Calculated properties

| crystal | space group | case | functional | remark | formation energy [eV/atom] | lab value |
|---|---|---|---|---|---|---|
| MgO | Fm-3m | - | r²SCAN | doubtful: it includes the strain energy of another functional's geometry | -3.04 | formation enthalpy -601.7 kJ/mol (periclase, 298 K, coarse crystals) |
| orthorhombic Si2TiZr | Pmc21, orthorhombic | - | PBEsol | doubtful: it includes the strain energy of another functional's geometry | -0.91 | - |
| monoclinic CoNi2RuSi8 | P2/m, monoclinic | - | SCAN | doubtful: it includes the strain energy of another functional's geometry | -0.37 | - |
| tetragonal zinc chromite | I41/amd, tetragonal | - | PBEsol | - | -1.93 | ZnCr2O4 (Fd-3m): formation enthalpy -2.279 eV/atom (third-law analysis of published high-temperature equilibria) |
| tetragonal Ba2CuSe6Te | I4/m, tetragonal | - | PBEsol | - | -0.84 | - |
| Hf3TiN4 | R-3m | - | vdW-DF-cx | - | -2.14 | - |
| trigonal CMoNZr | P3m1, trigonal | - | r²SCAN+rVV10 | doubtful: it includes the strain energy of another functional's geometry | -0.58 | - |
| monoclinic Cd7SSe2Te4 | Cm, monoclinic | - | PBEsol | doubtful: it includes the strain energy of another functional's geometry | -0.43 | - |
| monoclinic GeO6SiW | P2, monoclinic | - | PBEsol | doubtful: it includes the strain energy of another functional's geometry | -1.85 | - |
| trigonal Cd3Hg2Te6Zn | P3m1, trigonal | - | PBE | - | -0.36 | - |
| β-gallium(II) selenide | - | - | r²SCAN+D3(BJ)-ATM | - | -0.68 | GaSe (phase not stated): formation enthalpy -35 kcal/mol (298 K, combustion calorimetry) |
| W4S5Se3 | Pm | Pm order with 25% unlike pairs | PBEsol | doubtful: it includes the strain energy of another functional's geometry | -0.78 | - |
| Ga4TeSeS2 | Ama2 | - | AM05 | doubtful: it includes the strain energy of another functional's geometry | -0.34 | - |
| orthorhombic As3Ga2In | Imm2, orthorhombic | - | PBEsol | doubtful: it includes the strain energy of another functional's geometry | -0.25 | - |
| K2Co3Ge5O14 | P-1 | - | PBE+U | - | -1.95 | - |
| Pb5SSe2Te2 | R3m | - | PBEsol | - | -0.46 | - |
| rhombohedral C5GePb4 | R3m, rhombohedral | - | LDA | - | 1.26 | - |
| cubic FeNi | Pm-3m, cubic | - | MACE-MPA-0 (machine-learned potential) | - | 0.06 | - |
| antiperovskite Cr3GaN | Pm-3m, cubic | - | RPBE | - | -0.20 | - |
| hexagonal molybdenum disilicide | - | - | PBE | - | -0.47 | MoSi2 (I4/mmm): formation enthalpy -131.4 kJ/mol, or -0.454 eV/atom (298 K) |
| monoclinic MnO8P2Sr2 | C2/m, monoclinic | - | PBE+U | - | -3.06 | - |
| tetragonal scandium tantalate | P-4m2, tetragonal | - | LDA | doubtful: it includes the strain energy of another functional's geometry | -3.45 | - |
| monoclinic NbO8TiV2 | C2/m, monoclinic | - | SCAN | doubtful: it includes the strain energy of another functional's geometry | -2.95 | - |
| tetragonal niobium dioxide | I41/amd, tetragonal | - | LDA | - | -2.96 | NbO2 (I41/a): formation enthalpy -796 kJ/mol (298 K, thermochemical tables) |